Resistivity at 300 K: theory against experiment

rock-salt ThC (Fm-3m)
- calculated, DFT-r2SCAN: 53 μΩ cm
- calculated, PBEsol+SOC: 65 μΩ cm
- calculated, DFT-PBEsol: 34.19 μΩ cm
- measured: 25 μΩ cm (NaCl type, 298 K)

LaCo2B2 (I4/mmm)
- calculated, DFT-r2SCAN: 23.36 μΩ cm
- calculated, DFT-PBEsol: 20.63 μΩ cm
- measured: 70 μΩ cm (polycrystal, 300 K, DC four-probe)

body-centered cubic W
- calculated, the Boltzmann equation for a metal (on r2SCAN's electron-phonon coupling, with PBEsol's spin-orbit correction): 5.21 μΩ cm
- calculated, DFT-r2SCAN: 5.071 μΩ cm
- calculated, DFT-PBEsol: 5.133 μΩ cm
- measured: 5.5 μΩ cm (body-centered cubic)
- measured: 5.3 μΩ cm (bcc, 296 K)
- measured: 5.65 μΩ cm (bcc, 293 K)

LaB6 (Pm-3m)
- calculated, DFT-PBEsol: 6.92 μΩ cm
- calculated, DFT-r2SCAN: 7.146 μΩ cm
- measured: 15 μΩ cm (simple cubic, CsCl-type, 293 K)
- measured: 8.9 μΩ cm (CaB6-type cubic, 300 K, resistivity)

Fe2P-type Pd2Si
- calculated, phonons alone in r2SCAN, at 300 K: 21.9 μΩ cm
- calculated, DFT-r2SCAN: 21.95 μΩ cm
- calculated, DFT-PBEsol: 20.15 μΩ cm
- measured: 30 μΩ cm (single crystal, high-purity bulk)

CaAuIn2 (Cmcm)
- calculated, PBEsol+SOC: 17 μΩ cm
- calculated, DFT-r2SCAN: 15 μΩ cm
- measured: 25 μΩ cm (295 K)

rock-salt HfC
- calculated, the Boltzmann equation for a metal (on r2SCAN's electron-phonon coupling, with PBEsol's spin-orbit correction): 14.88 μΩ cm
- calculated, DFT-r2SCAN: 13.1 μΩ cm
- calculated, DFT-PBEsol: 13.45 μΩ cm
- measured: 37 μΩ cm (298 K)
- measured: 45 μΩ cm (rock salt)
- measured: 40 μΩ cm (cubic, 293 K)

Zr2Si (I4/mcm)
- calculated, phonons alone in r2SCAN, at 300 K: 20.45 μΩ cm
- calculated, DFT-PBEsol: 19.51 μΩ cm
- calculated, DFT-r2SCAN: 20.29 μΩ cm
- measured: 49.4 μΩ cm (tetragonal)

rutile IrO2
- calculated, the Boltzmann equation for a metal (on r2SCAN's electron-phonon coupling, with PBEsol's spin-orbit correction): 13.25 μΩ cm
- calculated, DFT-r2SCAN: 8.583 μΩ cm
- calculated, DFT-PBEsol: 7.974 μΩ cm
- measured: 50 μΩ cm (300 K)
- measured: 49 μΩ cm (rutile, 300 K)

fluorite-type LaH2
- calculated, DFT-r2SCAN: 21.6 μΩ cm
- calculated, DFT-PBEsol: 15.92 μΩ cm
- measured: 30 μΩ cm (295 K)

hcp Ru (P63/mmc)
- calculated, phonons alone in r2SCAN, at 300 K: 6.44 μΩ cm
- measured: 7.1 μΩ cm (polycrystal, 273 K, handbook value)

Cu3Au-type PtCu3
- calculated, PBEsol+SOC: 4.3 μΩ cm
- calculated, DFT-r2SCAN: 3.173 μΩ cm
- calculated, DFT-PBEsol: 3.368 μΩ cm
- measured: 2.7 μΩ cm (ordered L1_2, 298 K, phonon part only, residual resistivity subtracted)

cubic ReO3
- calculated, DFT-r2SCAN: 5.95 μΩ cm
- calculated, the Boltzmann equation for a metal (on r2SCAN's electron-phonon coupling, with PBEsol's spin-orbit correction): 6.43 μΩ cm
- calculated, DFT-PBEsol: 5.159 μΩ cm
- measured: 10 μΩ cm (300 K)
- measured: 9.2 μΩ cm (295 K)

Rb (Im-3m)
- calculated, DFT-PBEsol: 13.72 μΩ cm
- calculated, DFT-r2SCAN: 4.95 μΩ cm
- measured: 12.1 μΩ cm (bcc)
- measured: 12.5 μΩ cm (bcc, 293.15 K)

Ti3GeC2 (P63/mmc)
- calculated, DFT-r2SCAN: 16.9 μΩ cm
- calculated, DFT-PBEsol: 15.35 μΩ cm
- measured: 26 μΩ cm (295 K)
- measured: 28 μΩ cm (MAX phase, 300 K, residual resistivity ratio 5.6)

LaRu2P2 (I4/mmm)
- calculated, DFT-PBEsol: 36.29 μΩ cm
- calculated, DFT-r2SCAN: 44 μΩ cm
- measured: 110 μΩ cm (in the basal plane, 300 K, as recorded in the Material Properties Open Database)